Calculated properties

Sc4PN3 (#221) | HSE06 | formation enthalpy -1.61 eV atom⁻¹
CdMgZnS3 (Cc) | PBEsol | formation enthalpy -0.96 eV atom⁻¹
La2CCl2 (#164) | HSE06+D3(BJ) | formation enthalpy -1.60 eV atom⁻¹
In2Al4N3As3 (#156) | r²SCAN+D3(BJ) | formation enthalpy -0.51 eV atom⁻¹
Sr2AgO4 (#139) | HSE06 | formation enthalpy -1.46 eV atom⁻¹
LiYS2 (#141) | WC (remark: doubtful: it includes the strain energy of another functional's geometry) | formation enthalpy -1.93 eV atom⁻¹
Ca4Au2BiP (#10) | r²SCAN+D3(BJ)-ATM | formation enthalpy -0.99 eV atom⁻¹
MoNb2N3 (#194) | PBEsol | formation enthalpy -0.97 eV atom⁻¹
ScAg (Cmcm) | AM05 | formation enthalpy -0.24 eV atom⁻¹ [expt.: ScAg (Pm-3m): formation enthalpy = -52.5 kJ/mol]
Tl2ThSnS4 (#10) | HSE06 (remark: doubtful: it includes the strain energy of another functional's geometry) | formation enthalpy -1.08 eV atom⁻¹
Ca2Zn3Se3TeS (#8) | rev-vdW-DF2 (remark: doubtful: it includes the strain energy of another functional's geometry) | formation enthalpy -1.09 eV atom⁻¹
Sc3PdN (#140) | PBEsol | formation enthalpy -1.20 eV atom⁻¹
HgSnAs2 (#122) | rSCAN (remark: doubtful: it includes the strain energy of another functional's geometry) | formation enthalpy -0.06 eV atom⁻¹
Cs2KZrOH5 (I4mm) | r2SCAN | formation enthalpy -0.78 eV atom⁻¹
STO (#148) | r2SCAN | formation enthalpy -3.33 eV atom⁻¹ [expt.: SrTiO3 (cubic, Pm-3m): formation enthalpy = -1670.7 kJ/mol (298 K)]
MgPd4Zn2Ga (#123) | r²SCAN+SOC | formation enthalpy -0.64 eV atom⁻¹
Cd2PtAg (#123) | r2SCAN | formation enthalpy -0.22 eV atom⁻¹
MgHg3Ir2Cu6 (#160) | PET-MAD-S 1.6 (machine-learned potential) | formation enthalpy 0.06 eV atom⁻¹
chalcopyrite magnesium germanium arsenide | LDA | formation enthalpy -0.24 eV atom⁻¹
BeMg3TeS3 (#160) | HSE06 | formation enthalpy -1.23 eV atom⁻¹
LiNi7 (#225) | PET-OMat-S (machine-learned potential) | formation enthalpy -0.03 eV atom⁻¹
alpha-tin monoselenide (#62) | r2SCAN (remark: doubtful: it includes the strain energy of another functional's geometry) | formation enthalpy -0.45 eV atom⁻¹ [expt.: formation enthalpy = -21.7 kcal/mol (298 K, hot-zone calorimetry)]
HfZrMoRh (#99) | WC (remark: doubtful: it includes the strain energy of another functional's geometry) | formation enthalpy -0.50 eV atom⁻¹
HfTaSi2C4 (#156) | PBEsol | formation enthalpy -0.05 eV atom⁻¹